Computed values

| Crystal | Space group | System | Method | Remark | Calculated band gap [eV] | measured |
|---|---|---|---|---|---|---|
| tetragonal CsMg4SbBi2 | P4/mmm | - | HSE06 | - | 1.34 | - |
| tetragonal CaCuFeGe2 | I-4m2 | biaxially strained by +2.4% in the (001) plane | HSE06 | not the ground state | 0.00 | - |
| Cs2NaNbOF5 | I4mm | +1% uniaxial strain along [110] | TM | - | 0.00 | - |
| monoclinic Sn3PbO8 | Pm | biaxially strained by +2% in the (001) plane | revTPSS | - | 0.30 | - |
| monoclinic Zn2Ti2SnO8 | C2/m | - | AM05 | - | 2.32 | - |
| trigonal Cs2YScSe4 | P-3m1 | biaxially strained by +3.6% in the (11-20) plane | HSE06 | - | 2.36 | - |
| AgC6F5 | Cmcm | - | GW (G0W0@r²SCAN) | - | 4.99 | - |
| rhombohedral In2Al5As4Bi3 | R3m | - | N12 | - | 0.00 | - |
| Ca4Bi2O | I4/mmm | - | MGGAC | - | 1.56 | - |
| alpha-Ti3C2Si | - | (10-10)-plane biaxial strain: +3%, cell clamped out of plane | PBEsol | - | 0.00 | unstrained Ti3C2Si (P63/mmc): band gap 0 eV (a metal, no gap) |
| monoclinic Pb5Se5S | C2/m | - | PBEsol | - | 0.00 | - |
| tetragonal NiAu4 | I4/mmm | - | r²SCAN+rVV10 | - | 0.00 | - |
| monoclinic C7H7NO2S4 | P2_1/c | at 3 GPa | optB88-vdW | - | 1.23 | - |
| monoclinic Mo4CrW5Co2 | C2/m | constrained to the Mo4Mn5CrCo2 lattice | mBEEF | - | 0.00 | - |
| RhSn2 | Cmce | +1% uniaxial strain along [100] | HSE06 | - | 0.00 | unstrained RhSn2 (C16, I4/mcm): band gap 0 eV (a metal, no gap) |
| monoclinic Co2Pd2Ni3 | Cm | - | PBEsol+DMFT | - | 0.00 | - |
| tetragonal YZr2Au3 | P4/mmm | - | PBEsol | - | 0.00 | - |
| Mg5SnS5Se | Pm | - | HSE06 | - | 1.64 | - |
| tetragonal Mg2ZrAu | I4/mmm | constrained to the Mg2ZrCu lattice | HSE06 | - | 0.00 | - |
| monoclinic Ta2Hf3CrN6 | C2/m | - | PBEsol+DMFT | - | 0.00 | - |
| tetragonal LiNbIrAl | P-42m | - | r2SCAN | - | 0.00 | - |
| In2PbFeCl6 | R-3 | - | PBEsol+SOC | - | 0.00 | - |
| cubic Ca2ScTaO6 | Fm-3m | constrained to the Ca2ScBiO6 lattice | DD-RSH-CAM | - | 5.77 | - |
| tetragonal Hg2GeTe4 | I-42m | - | r2SCAN | - | 0.75 | Hg2GeTe4 (I-4): band gap 0.4 eV (polycrystal, Goldsmid-Sharp estimate from the measured Seebeck maximum) |